Calculated properties

1. Lu$_{3}$Co$_{2}$Zn (P4/mmm): PBEsol+SOC density of states within about 0.2 eV of the Fermi level 0.576 states/eV per atom, largest spin moment on one atom 0.447 μB, largest orbital moment on one atom, in size 0.041 μB
2. vacancy-ordered double perovskite cesium hexachloroplatinate, uniaxial strain ε = +1.6% along [110]: HSE06 (remark: doubtful) hole mass (harmonic mean over directions) 3.708 m_e
3. KAsSeTe (R3m): LDA theoretical smallest direct gap 1.204 eV
4. Ba2PtCu (R3m), -0.75% biaxial strain in the (0001) plane: PBEsol volume 34.8 Å³/atom
5. Y$_{6}$As$_{2}$P$_{3}$Te (C2/m): PBEsol formation energy -1.64 eV/atom
6. B$_{5}$N$_{3}$As$_{2}$ (Cm), (001) in-plane biaxial strain of -1%: r2SCAN energy relative to the unstrained cell 3.099 meV/atom, mean in-plane stress, positive in tension -5.461 GPa
7. SrAl$_{6}$Zn$_{4}$ (P-6m2): HSE06 volume 18.4 Å³/atom
8. YGa$_{3}$ (Pm-3m), (001) in-plane biaxial strain of -2%: r2SCAN volume 18.5 Å³/atom
9. TaW5Mo4 (P4/mmm), -1.5% biaxial strain in the (001) plane: PBEsol (remark: doubtful) density of states within about 0.2 eV of the Fermi level 0.558 states/eV per atom
10. PtSn$_{4}$ (Ccce), uniaxial strain ∥ [100]: +1%, transverse dimensions constant: r2SCAN mean distance to the nearest neighbour 2.811 Å, shortest distance from Pt to its first shell of neighbours 2.811 Å, longest distance from Pt to its first shell of neighbours 2.819 Å
11. Ti$_{2}$Nb$_{3}$CrN$_{6}$ (P3m1): PBEsol density of states within about 0.4 eV of the Fermi level 0.445 states/eV per atom, spin polarisation near the Fermi level 2.62 %, largest spin moment on one atom 1.964 μB
12. Hg2Zn2SeTe3 (P3m1): PET-OMat-S (machine-learned potential) volume 31.7 Å³/atom
13. Cd$_{5}$Hg$_{2}$STe$_{6}$ (Cm), (001) plane strained biaxially by +2.4%, remaining dimensions unchanged: PET-MAD-S 1.6+D3(BJ) (machine-learned potential) energy relative to the unstrained cell 10.41 meV/atom, mean in-plane stress, positive in tension 2.002 GPa
14. Ti$_{2}$Nb$_{4}$Mo$_{8}$AlAg (C2/m), uniaxial strain ε = +1.6% along [100]: PBEsol volume 15.9 Å³/atom
15. FeSi-type chromium monosilicide: r2SCAN lattice constant a 4.558 Å, density 5.619 g/cm³, mean distance to the nearest neighbour 2.283 Å [experimental value: a = 4.629 Å (cubic B20, X-ray diffraction), density = 5.43 g/cm³ (cubic, theoretical density)]
16. WCr$_{2}$PtC (P4/mmm), (001) in-plane biaxial strain of +0.5%: r2SCAN lattice constant a 3.963 Å, lattice constant c 4.071 Å, density 12.85 g/cm³, mean distance to the nearest neighbour 2.156 Å, shortest distance from C to its first shell of neighbours 1.982 Å, longest distance from C to its first shell of neighbours 2.036 Å
17. HgBe$_{6}$Te$_{7}$ (I-4m2): r2SCAN electron effective mass 2.53 m_e
18. Ni$_{5}$Au$_{2}$Sn (I4/mmm): SevenNet-0 (machine-learned potential) formation energy -0.04 eV/atom
19. Rh$_{3}$Ni$_{3}$Cu$_{2}$Al$_{8}$ (P4/mmm): HSE06 (remark: without LO-TO splitting) highest zone-center phonon 387 cm-1
20. TiSnPtS6 (P3m1): r²SCAN+rVV10 formation energy -0.87 eV/atom
21. In2SnSe3 (P21/m): SCAN+rVV10 formation energy -0.45 eV/atom
22. Ce-Au-Sn compound CeAu2Sn2 (I4/mmm): HSE06 spin polarisation near the Fermi level -0.53 %
23. ordered Sc$_{0.5}$Ga$_{0.25}$Al$_{0.25}$N (I-4), uniaxial strain ε = -1.5% along [110]: r2SCAN lowest optical phonon at the zone centre (negative if imaginary) 224.6 cm⁻¹, mean electronic relative permittivity 5.689, long-wavelength refractive index (mean over directions) 2.385
24. ordered Cd$_{2}$PdGa$_{0.5}$Al$_{0.5}$ (P-6m2), (0001) in-plane biaxial strain of -2.4%: SevenNet-l3i5 (machine-learned potential) volume 18.7 Å³/atom
25. TiCo$_{5}$ (F-43m), (001) in-plane biaxial strain of +2.25%: LDA energy relative to the unstrained cell 11.81 meV/atom, mean in-plane stress, positive in tension 7.376 GPa
26. FeCo$_{2}$Ni$_{9}$ (P4/mmm): r2SCAN magnetic moment 1.14 μB/atom
27. Ba$_{2}$TlSbO$_{6}$ (R-3): AM05 hole mass (harmonic mean over directions) 1.775 m_e
28. AgF (silver fluoride), two-dimensional crystal, ε$_{biax}$ = -1% in plane: r2SCAN electron affinity 5.67 eV
29. Mg$_{4}$Pb (P-3m1): MACE-MPA-0 (machine-learned potential) shear modulus (Hill average) 13.01 GPa, Young's modulus (Hill average) 34.97 GPa, elastic constant C11 55.83 GPa, elastic constant C12 31.03 GPa, elastic constant C13 25.36 GPa, elastic constant C33 62.14 GPa
30. HfMnAuRh (F-43m): PBEsol (remark: without LO-TO splitting) highest zone-center phonon 180 cm-1
31. Al$_{7}$N$_{3}$As$_{3}$Sb (Imm2): PET-OMAD-S (machine-learned potential) (remark: without LO-TO splitting) highest zone-center phonon 622 cm-1
32. Ba$_{2}$CaTcO$_{6}$ (I4/m): AM05 (remark: doubtful: it includes the strain energy of another functional's geometry) formation energy -2.54 eV/atom